DFT results

K2BaMo2O8 (#166) by r2SCAN => E_f -2.51 eV atom⁻¹
Pa2CuSi3 (#187) by PBEsol, Reuss's bound at 300 K => Reuss-averaged bulk modulus at 300 K (PBEsol) 137 GPa
bismuth tantalate (#52) by HSE06 => computed direct band gap 4.49 eV [expt.: BiTaO4 (P-1): band gap = 3.06 eV (powder, UV-vis diffuse reflectance)]
YScS3 (#62) by HSE06 => computed direct band gap 2.95 eV, D_calc 3.60 g/cm3, energy relative to the most stable decomposition products 22 meV per atom [expt.: YScS3 (orthorhombic, Pna21): density = 3.63 g/cm³ (single crystal, X-ray density)]
SmTaO4 (P2/c), temperature: 300 by r2SCAN => κL along the highest-κ direction at 300 K (r2SCAN, BTE) 9.31 W/m·K, average lattice thermal conductivity κL at 300 K without isotope scattering (Boltzmann transport equation, r2SCAN) 7.64 W/m·K, 4ph scattering rate Γ_4ph normalised by the total rate for heat-carrying modes at 300 K (BTE with r2SCAN force constants) 4 %, Λ50 at 300 K (phonon BTE, r2SCAN) 39.0 nm
Y5I8 (#12) by r2SCAN+rVV10 => E_f -1.32 eV atom⁻¹
Cu2ZnIn (#62) by r2SCAN => net spin moment 0.00 μ_B/atom
KNaMgP (#129) by r2SCAN+rVV10 => volume 27.8 A^3/atom
MnSbS2Cl (#62) by r2SCAN+rVV10 => effective mass of electrons 0.55 m0
HfMnRh2 (Fm-3m) by r2SCAN => net spin moment 1.21 μ_B/atom
InBi (P4/nmm) by PBEsol with the coupling to phonons => linear specific heat coefficient 1.62 mJ/(mol K²)
orthorhombic zinc germanium nitride by r2SCAN => E_f -0.34 eV atom⁻¹